First-principles data

According to PBEsol, BPd₂ in Pnnm (+2% [001] uniaxial strain, lateral dimensions fixed) has a lowest zone-center optical phonon frequency (negative if imaginary) of 93.85 cm-1. According to WC, CdMg₂SeTe₂ in Cmc2₁ has a heat of formation of -0.8 eV per atom. According to SevenNet-l3i5 (machine-learned potential), AlHfPdPt in F4̄3m has a lowest zone-center optical phonon frequency (negative if imaginary) of 20.37 cm-1. At the PBEsol+SOC level, MoP₄TaTi₂ in Pmm2 shows an electronic DOS in a window of about ±0.2 eV centered on the Fermi energy of 0.656 states/eV per atom, a largest atomic spin magnetic moment of 0.217 μB and a highest atom-resolved orbital moment mL in absolute value of 0.002 μB. At the optB86b-vdW level, Ga3BP4 in P-4m2 (remark: doubtful: it includes the strain energy of another functional's geometry) shows a heat of formation of -0.3 eV per atom. At the PBEsol+DMFT level, Cr₂V₃W₇ in Immm shows a largest paramagnetic-state d-shell local moment at long times of 0.096 μB, a maximum short-time (τ = 0) d-shell moment of 1.861 μB and a quasiparticle mass enhancement of 1.107. At the mBEEF level, Bi₂O₂Sr₅ in P4/mmm shows a mh* (harmonic average over directions) of 0.226 m0. According to r2SCAN, AuLiO₂ in C2/m (remark: doubtful) has a mh* (harmonic average over directions) of 1.734 m0. At the HSEsol level, WGe5C6 in C222 (at 6 GPa) shows an electronic DOS in a window of about ±0.4 eV centered on the Fermi energy of 0.264 states/eV per atom. According to PBEsol, CaO₆SW in P3 (remark: doubtful) has a mh* (harmonic average over directions) of 9.166 m0. According to AM05, As₂In₇Sb₅ in R3m has a computed band gap Eg of 0.0 eV. According to SevenNet-0 (machine-learned potential), GeTiZr in Pmm2 has a Voigt–Reuss–Hill shear modulus of 37.21 GPa, an isotropic Young's modulus in the Voigt–Reuss–Hill (VRH) scheme of 100.9 GPa, a Poisson's ratio (Hill) of 0.356, a longitudinal wave speed cL in a polycrystal of 5.139 km s⁻¹, a transverse wave speed cT in a polycrystalline solid of 2.427 km s⁻¹ and an elastic Debye temperature θD of 307.1 K. At the PET-OMAD-S (machine-learned potential) level, In₂PbSn in I4̄m2 (+2% [010] uniaxial strain, lateral dimensions fixed) (remark: doubtful: it relaxed to a cell whose proportions differ from the given one's by over 8%) shows an energy relative to the unstrained structure of 1.923 meV/atom and a tension-positive uniaxial stress of 1.095 GPa. According to HSE06, α-titanium in P6₃/mmc (+1.2% biaxial strain parallel to (101̄0)) has an atomic volume of 17 Å³/atom. When unstrained Ti (P63/mmc) is measured, the volume is 17.66 Å³/atom (diffraction). According to r2SCAN, CdO₈Sc₄Zn in F4̄3m (remark: without LO-TO splitting) has a highest optical phonon frequency at Γ of 660 cm-1. At the MACE-MPA-0 (machine-learned potential) level, CoF₆Ga in R3̄ (remark: without LO-TO splitting) shows a highest optical phonon frequency at Γ of 574 cm-1. At the PBEsol level, LaO₂ in Fm3̄m shows an atomic volume of 15 Å³/atom. At the LDA level, La₂Ni₃Sn in P6̄m2 shows a heat of formation of -0.4 eV per atom. According to PBEsol, Cu2CrScO4 in C2/m has a transverse wave speed cT in a polycrystalline solid of 3.122 km s⁻¹ and an elastic Debye temperature θD of 462.0 K. According to PBEsol+U, Cs₃CuF₆ in P1̄ has a largest atomic spin magnetic moment of 1.164 μB. At the HSE06 level, ZrNi2Sb in P63/mmc shows an atomic volume of 16 Å³/atom. According to r2SCAN, Ca₃I₂MgNP in Pm has a heat of formation of -1.4 eV per atom. At the SOGGA level, AsBSi₂ in I4̄2d shows an atomic volume of 16 Å³/atom. At the r2SCAN+D3(BJ) level, Ca2SnF8 in C2/m (+1.5% shear strain between [010] and [001]) shows an average high-frequency dielectric constant of 2.166 and a long-wavelength index of refraction (isotropic average) of 1.472. At the r2SCAN+SOC level, Al₇Cu in Fm3̄m shows an atomic volume of 15 Å³/atom. At the SevenNet-l3i5 (machine-learned potential) level, Sr2Li2SSeF2 in P4mm shows a lowest zone-center optical phonon frequency (negative if imaginary) of 79.04 cm-1. According to r2SCAN, B19 MoPt has an atomic volume of 15 Å³/atom. At the PET-OMat-S (machine-learned potential) level, Ba₂Ca₇Cd₂Sr in I4mm shows a Voigt–Reuss–Hill shear modulus of 8.81 GPa, an isotropic Young's modulus in the Voigt–Reuss–Hill (VRH) scheme of 22.31 GPa, an elastic tensor component C11 of 25.49 GPa, an elastic tensor component C12 of 11.09 GPa, an elastic tensor component C13 of 12.62 GPa and an elastic tensor component C33 of 19.76 GPa. At the PET-OMat-S (machine-learned potential) level, BaCdPt₄ in F4̄3m shows a longitudinal wave speed cL in a polycrystal of 3.451 km s⁻¹, a transverse wave speed cT in a polycrystalline solid of 1.607 km s⁻¹ and an elastic Debye temperature θD of 198.1 K. At the PET-OMAD-S (machine-learned potential) level, Ba₂HfO₆Sc in Fm3̄m shows an atomic volume of 14 Å³/atom. At the r2SCAN+D3(BJ) level, pyrite-type N₂Si (+2.4% biaxial strain parallel to (001)) shows a computed band gap Eg of 5.4 eV. At the optB88-vdW level, As₂CaGe₂ in C2/m shows an electronic DOS in a window of about ±0.4 eV centered on the Fermi energy of 0.090 states/eV per atom.